Calculated properties

SevenNet-0 (machine-learned potential) run on rhombohedral TiCd2GeO6 (R3), biaxial ε_∥ = -1%, (0001) plane finished: strain-induced change in total energy = 2.348 meV/atom, ⟨σ_∥⟩ (tension positive) = -3.126 GPa
PET-MAD-S 1.6 (machine-learned potential) run on trigonal InGa2YN4 (indium gallium yttrium nitride) (P3m1) finished: atomic volume = 14.1 Å³ per atom
DFT (PBE) run on CoCu (P3m1) finished: atomic volume = 11.4 Å³ per atom
DFT-LDA run on B8 AlP, biaxial ε_∥ = -0.5%, (0001) plane finished: minimum optical phonon frequency ω_min at the Γ point (imaginary modes negative) = 193.9 1/cm
DFT (PBEsol) run on hexagonal GaAs (gallium arsenide) (P6_3/mmc) finished: atomic volume = 19.0 Å³ per atom; vs observed: GaAs (F-43m): volume 22.59 Å³/atom (diffraction)
r2SCAN meta-GGA run on tetragonal B3P2As (I-4m2), +1% [100] uniaxial strain, lateral dimensions fixed finished: mean NN distance = 1.991 angstrom, distance from arsenic to the closest atom in its first coordination shell = 2.046 angstrom, d_max from As to its first coordination shell = 2.054 angstrom
DFT (PBEsol) run on monoclinic Fe3Li3Se4 (iron lithium selenide) (Cm), biaxial ε_∥ = -1.5%, (001) plane finished: a = 9.742 angstrom, lattice parameter b = 9.280 angstrom, c-axis lattice parameter = 3.851 angstrom, volumetric mass density = 4.814 g cm⁻³, mean NN distance = 2.402 angstrom, distance from iron to the closest atom in its first coordination shell = 2.361 angstrom
DFT (PBE) run on hexagonal VY2N2O2 (P-6m2), pressure: 2.5 GPa finished: a = 3.313 angstrom, c-axis lattice parameter = 9.516 angstrom, volumetric mass density = 5.303 g cm⁻³, mean NN distance = 2.120 angstrom, ⟨d⟩ from the V site to its 5 NNs = 1.958 angstrom